Simulation summary

TiZr₂Pb₃O₉ (space group Cm, #8) by DFT-r2SCAN -> Ps 78.8 μC cm⁻², upper-bound estimate of the polarization reversal barrier Eb 31.7 meV per atom, upper bound on the polar well depth 31.7 meV per atom, intrinsic coercive field Ec (upper bound) 7.1 MV/cm, nonpolar reference energy per atom above the polar state 31.7 meV per atom
ZrBaTeO₆ (space group P3̄1c, #163), at 300 K by DFT-r2SCAN -> κ_lat 3.9 W/m·K, lattice contribution to thermal conductivity in the isotopically pure limit 4.0 W/m·K, lattice contribution to the thermal conductivity with 100 nm grains 3.1 W/m·K, phonon thermal diffusivity 2.0 mm²/s, heat capacity at constant volume (Cv) 1.95 MJ/(m³ K), heat-capacity-weighted anharmonic phonon linewidth as a percentage of frequency 1.5
spinel Rh₂CoO₄ by r2SCAN+U -> average on-site IFC (Co) 166 N/m, average on-site IFC (Rh) 510 N/m, average on-site IFC (O) 240 N/m
GaInO₂ (space group R3̄m, #166) by r2SCAN with spin–orbit coupling (remark: The undoped crystal's own electrons and holes change the coefficient by 10 μV/K or more up to 10¹⁹ per cm³ at 300 K, up to 10²⁰ at 600 K and up to 10²⁰ at 900 K, and the second set's often at heavier doping and lower temperature too. Those values hang on the overlap, and on giving electrons and holes the same relaxation time. r2SCAN can close a real gap. HSE06 gives these bands a gap of 0.05 eV) -> Seebeck coefficient S (undoped, DOS scattering, 300 K) 99 uV/K, Seebeck coefficient S (undoped, DOS scattering, 600 K) 87 uV/K, Seebeck coefficient S (undoped, DOS scattering, 900 K) 77 uV/K
Rb3Au7 (space group Cmmm), electrons by r2SCAN with spin–orbit coupling (remark: The undoped crystal's own electrons and holes change the coefficient by 10 μV/K or more up to 10²¹ per cm³ at 300 K, up to 10²¹ at 600 K and up to 10²¹ at 900 K, and the second set's often at heavier doping and lower temperature too. Those values hang on the overlap, and on giving electrons and holes the same relaxation time. r2SCAN can close a real gap. HSE06 gives these bands no gap) -> thermopower S with 1e+18 carriers/cm³ at 600 K -3 uV/K, thermopower S with 1e+19 carriers/cm³ at 600 K -3 uV/K, thermopower S with 1e+20 carriers/cm³ at 600 K -3 uV/K, thermopower S with 1e+21 carriers/cm³ at 600 K 0 uV/K
Ga₂AgAsSe₂ (space group I4̄m2, #119) by r2SCAN+rVV10 and r2SCAN -> wavenumber of the most intense infrared band 219 1/cm, integrated IR intensity (strongest peak) 411 km/mol, infrared intensity sum 986 km/mol, highest polar LO phonon frequency 288 1/cm
BaTiTeO6 (space group P312), electrons by HSE06 with spin–orbit coupling -> thermopower S with 1e+18 carriers/cm³ at room temperature -493 uV/K, thermopower S with 1e+19 carriers/cm³ at room temperature -298 uV/K, thermopower S with 1e+20 carriers/cm³ at room temperature -129 uV/K, thermopower S with 1e+21 carriers/cm³ at room temperature -34 uV/K
MgTeO3 (space group Pnma), holes by r2SCAN with spin–orbit coupling -> thermopower S with 1e+18 carriers/cm³ at 600 K 776 uV/K, thermopower S with 1e+19 carriers/cm³ at 600 K 578 uV/K, thermopower S with 1e+20 carriers/cm³ at 600 K 380 uV/K, thermopower S with 1e+21 carriers/cm³ at 600 K 184 uV/K
KSbSeS (space group P1̄, #2), at 300 K by r2SCAN+rVV10 -> lattice contribution to the thermal conductivity along a within one grain of size 100 nm 1.1 W/m·K, lattice contribution to the thermal conductivity along b within one grain of size 100 nm 1.1 W/m·K, κL along c in a single 100 nm grain 1.4 W/m·K
Hf2N2S (space group Immm), at 300 K by DFT-r2SCAN -> lattice contribution to the thermal conductivity along a within one grain of size 100 nm 12 W/m·K, lattice contribution to the thermal conductivity along b within one grain of size 100 nm 11 W/m·K, κL along c in a single 100 nm grain 3.6 W/m·K
NaPr2OsO6 (space group P21/c) by DFT-r2SCAN -> V/N 13.2 Å³ per atom [lab value: volume = 13.06 Å³/atom (294 K, diffraction)]
half-Heusler RuNbSb by DFT-r2SCAN (remark: signs depend on the cell's orientation) -> linear EO (Pockels) coefficient r41 -1.98 pm/V
SnMn₃C (space group Pm3̄m, #221) by DFT-r2SCAN -> rms atomic displacement of manganese per Cartesian direction at 0 K 0.044 angstrom, rms atomic displacement of tin per Cartesian direction at 0 K 0.036 angstrom, rms atomic displacement of carbon per Cartesian direction at 0 K 0.055 angstrom
MgGa2SiN4 (space group I-42m), at 300 K by DFT-r2SCAN -> frequency at 50% cumulative lattice thermal conductivity for 100 nm grains 148 1/cm, frequency at 90% cumulative lattice thermal conductivity for 100 nm grains 287 1/cm
LiC5H3O4N2·H2O (space group P1) by r2SCAN and r2SCAN+rVV10 -> static dielectric constant κ 4.0
NiTaP (space group Pnma, #62) by DFT-r2SCAN (remark: may be too low, without LO-TO splitting) -> ω_max 419 1/cm